{"formula": "Cd3ZnTe2Se2", "sg": "Cmm2", "case": "+1.5% uniaxial strain along [010]", "xc": "DFT (LDA)", "distance from Cd to its farthest first-shell neighbor [Å]": 2.757, "mean strain normal to the load axis [%]": -0.529}
{"formula": "Al2NP", "sg": "R3m, rhombohedral", "xc": "DFT (r2SCAN)", "atomic volume [Å3/atom]": 15.0}
{"formula": "B2NP", "sg": "R3m, rhombohedral", "case": "+2% equibiaxial strain in (0001)", "xc": "DFT (LDA)", "strain perpendicular to the (0001) plane [%]": -0.489}
{"formula": "IrNi2Cu", "sg": "I4/mmm, tetragonal", "xc": "DFT-PBE", "atomic volume [Å3/atom]": 12.1}
{"formula": "Re3B", "sg": "Cmcm", "case": "-2.4% uniaxial strain along [100]", "xc": "PET-OMat-S (machine-learned potential)", "strain energy E_s [meV atom⁻¹]": 8.067, "uniaxial stress (+ tensile, − compressive) [GPa]": -8.784}
{"formula": "palladium (Pd)", "xc": "DFT-PBE", "N(E) within ~0.2 eV of E_F [states/eV per atom]": 2.115, "mean Fermi velocity ⟨v_F⟩ [10⁵ m/s]": 2.982, "Hill-averaged shear modulus G_H [GPa]": 48.83, "VRH-averaged elastic modulus E [GPa]": 133.6, "c11 [GPa]": 203.9, "c12 [GPa]": 150.3, "measured": "shear modulus = 48.3 GPa, Young's modulus = 121 GPa (fcc, 293 K, dynamic), C11 = 227 GPa (cubic, single crystal, 298 K, adiabatic), C12 = 176 GPa (single crystal, 300 K)"}
{"formula": "Sr2SnTiO6", "sg": "P4/mmm, tetragonal", "xc": "HSEsol", "calculated minimum vertical band gap [eV]": 3.728}
{"formula": "CsCl-type TiOs", "xc": "DFT (LDA)", "compression modulus [GPa]": 282}
{"formula": "YScGa2N4", "sg": "R-3m, rhombohedral", "case": "using the YScIn2N4 cell parameters", "xc": "DFT-PBE", "calculated E_g [eV]": 0.68}
{"formula": "In6AlAs4Sb3", "sg": "Imm2, orthorhombic", "xc": "DFT (LDA)", "distance from In to its farthest first-shell neighbor [Å]": 2.764}
{"formula": "Ag2PdSn", "sg": "Pm, monoclinic", "case": "-1% equibiaxial strain in (001)", "xc": "DFT-PBE", "atomic volume [Å3/atom]": 18.1}
{"formula": "ZrTi2GeO8", "sg": "P2, monoclinic", "case": "+3% strain along the [010] axis, no transverse cell relaxation", "xc": "DFT-PBE", "strain energy E_s [meV atom⁻¹]": 8.470, "uniaxial stress (+ tensile, − compressive) [GPa]": 7.367}
{"formula": "PbSiGe2", "sg": "Ima2, orthorhombic", "case": "Ima2-ordered", "xc": "DFT-PBEsol", "N(E) within ~0.4 eV of E_F [states/eV per atom]": 0.156, "energy per atom referenced to the P-4m2 atomic arrangement [meV atom⁻¹]": 10.98}
{"formula": "Ti2Ta2Ru5Al", "sg": "Amm2", "case": "-1% uniaxial strain along [001]", "xc": "DFT (r2SCAN)", "unit cell dimension a [Å]": 3.112, "cell length b [Å]": 4.385, "unit-cell parameter c [Å]": 21.59, "mass density [g/cc]": 11.16, "average nearest-neighbor distance [Å]": 2.633, "shortest Ru nearest-neighbour distance [Å]": 2.599}
{"formula": "Cd7SSe6", "sg": "Imm2", "xc": "MACE-MPA-0 (machine-learned potential)", "heat of formation [eV atom⁻¹]": -0.64}
{"formula": "K2AgVS4", "sg": "Fddd, orthorhombic", "case": "using the K2AgVSe4 cell parameters", "xc": "DFT-PBEsol", "average nearest-neighbor distance [Å]": 2.509, "mean bond length between the S site and its 2 nearest neighbours [Å]": 2.343}
{"formula": "YTiO3", "sg": "R-3c, rhombohedral", "xc": "PBEsol+U", "largest on-site spin moment [Bohr magnetons]": 0.830, "measured": "YTiO3 (Pnma): ordered moment = 0.753 μB (for Ti, 2 K, neutron powder diffraction)"}
{"formula": "Ge3Si", "sg": "P3m1", "case": "+2.4% biaxial strain in the (0001) plane", "xc": "AM05", "lowest ω_opt(Γ) (< 0 if imaginary) [cm-1]": 51.22}
{"formula": "zinc-blende gallium nitride", "sg": "F-43m, cubic", "xc": "GW (G0W0@LDA)", "calculated E_g [eV]": 2.73, "measured": "band gap = 3.23 eV (zincblende, 298 K)"}
{"formula": "Ba3HfNb2O9", "sg": "P4/mmm", "xc": "DFT (r2SCAN)", "atomic volume [Å3/atom]": 14.0}
{"formula": "tin dioxide (SnO2)", "sg": "I4/m, tetragonal", "xc": "mBJ", "calculated minimum vertical band gap [eV]": 3.361, "measured": "SnO2 (rutile, P42/mnm): band gap = 3.54 eV (298 K, direct)"}
{"formula": "SnVOF5", "sg": "C2/m, monoclinic", "xc": "PBE+U", "largest on-site spin moment [Bohr magnetons]": 1.000}
{"formula": "Ti3Co3SiGe2", "sg": "P-6, hexagonal", "xc": "DFT-PBE", "atomic volume [Å3/atom]": 13.5}
{"formula": "L12 Pd3Sn", "sg": "Pm-3m", "case": "on the lattice of Pd3Ga", "xc": "LAK", "calculated E_g [eV]": 0.00}
{"formula": "TbLaTe6", "case": "sheet", "xc": "DFT-PBEsol", "net magnetic moment μ [μB per atom]": 0.76}
{"formula": "K3RbF4", "sg": "Cmmm", "xc": "DFT-PBE", "remark": "doubtful", "reciprocal of the direction-averaged inverse hole effective mass [m₀]": 2.966}
{"formula": "NiAuSn8", "sg": "C222", "case": "+2.4% biaxial strain in the (100) plane", "xc": "DFT (r2SCAN)", "atomic volume [Å3/atom]": 24.8}
{"formula": "KBaI3", "sg": "P4/mbm, tetragonal", "xc": "DFT-PBE", "atomic volume [Å3/atom]": 55.6}
{"formula": "AgIn", "sg": "P3m1, trigonal", "case": "+1.6% equibiaxial strain in (0001)", "xc": "DFT (r2SCAN)", "atomic volume [Å3/atom]": 21.3}
{"formula": "hexagonal tungsten mononitride", "sg": "P-6m2, hexagonal", "case": "biaxially strained by +3% in the (0001) plane, cell otherwise fixed", "xc": "WC", "N(E) within ~0.2 eV of E_F [states/eV per atom]": 0.540, "mean Fermi velocity ⟨v_F⟩ [10⁵ m/s]": 6.691, "strain energy E_s [meV atom⁻¹]": 44.29, "average in-plane stress (tensile positive) [GPa]": 22.68}
{"formula": "Ag2TaNbO6", "sg": "R3, rhombohedral", "xc": "SevenNet-0 (machine-learned potential)", "remark": "without LO-TO splitting", "highest-frequency Γ mode without LO–TO splitting [cm-1]": 889}
{"formula": "epsilon-titanium hydride", "case": "+1% equibiaxial strain in (110)", "xc": "DFT (r2SCAN)", "atomic volume [Å3/atom]": 7.1, "measured": "unstrained TiH2 (I4/mmm): volume = 7.25 Å³/atom (diffraction)"}